DFT results

| Compound | Space group | Case | Functional | E_f [eV per atom] | measured |
|---|---|---|---|---|---|
| monoclinic Ge₂S₅ | #5 | spin-restricted | r2SCAN+rVV10 | -0.31 | - |
| monoclinic Rh₃SbTe₅ | #6 | - | r2SCAN+rVV10 | -0.51 | - |
| CuFe5N4 | P-4m2 | - | r²SCAN | -0.07 | - |
| La2Cu2O5 | P42/m | - | r2SCAN+U | -2.45 | - |
| monoclinic Au₂TaF₃ | #15 | - | r²SCAN | -2.04 | - |
| BiTi2O6 | P-1 | - | r2SCAN+rVV10 | -2.64 | - |
| monoclinic CoGa₂Se₃ | #6 | - | r2SCAN+rVV10 | -0.52 | - |
| L1₁-ordered PtCu | - | - | r²SCAN | -0.18 | - |
| orthorhombic Cu₃Ga₂Sb₃ | #44 | - | r2SCAN+rVV10 | 0.15 | - |
| orthorhombic Ni₂HfO₅ | #63 | - | r2SCAN+U | -1.90 | - |
| triclinic LaAgMgSe₃ | #2 | - | r2SCAN+rVV10 | -1.47 | - |
| monoclinic HfZr₄C₄ | #8 | - | r²SCAN | -0.97 | - |
| Ti5GeSb2 | I4/mcm | - | r²SCAN | -0.66 | - |
| orthorhombic Tl₂CaO₄ | #63 | - | r²SCAN | -1.49 | - |
| triclinic YMoSe₃ | #2 | - | r2SCAN+rVV10 | -1.34 | - |
| triclinic MgGe₂Bi₂ | #1 | - | r2SCAN+rVV10 | -0.04 | - |
| orthorhombic CoGaSe₃ | #31 | spin-restricted | r2SCAN+rVV10 | -0.48 | - |
| cubic LiCuTe | #216 | - | HSEsol | -0.64 | - |
| trigonal AlMo₃N₅ | #162 | - | r²SCAN | -0.70 | - |
| full-Heusler Li₂TlBi | - | - | r2SCAN+rVV10 | -0.41 | - |
| orthorhombic SrAgAl | #62 | - | r²SCAN | -0.27 | - |
| orthorhombic BaTi₂PdAs₄ | #57 | - | r²SCAN | -0.92 | - |
| monoclinic Ga₂MoO₅ | #15 | - | r²SCAN | -2.06 | - |
| SiB2P4 | I-4 | - | r2SCAN+rVV10 | -0.17 | - |
| kotulskite (PdTe) | P63/mmc | - | r2SCAN+rVV10 | -0.36 | formation enthalpy -9 kcal/mol (298 K) |
| cubic La₁₂Ni₇ | #204 | - | r²SCAN | -0.18 | - |
| orthorhombic BeSi₂Sb₂ | #51 | - | r2SCAN+rVV10 | 0.05 | - |
| A15 Nb₃Al | - | spin-restricted | r²SCAN | -0.22 | Nb3Al (Pm-3n): formation enthalpy -77 kJ/mol, or -0.2 eV/atom (powder, 298 K, Knudsen effusion vapour pressure) |
| monoclinic SrCoMnN₂ | #13 | - | r²SCAN | -0.53 | - |
| YSc4N5 | P63/mmc | - | r²SCAN | -2.07 | - |
| orthorhombic Y₂CrMnC₄ | #25 | - | r²SCAN | -0.30 | - |
| triclinic IrWSe₅ | #1 | - | r2SCAN+rVV10 | -0.41 | - |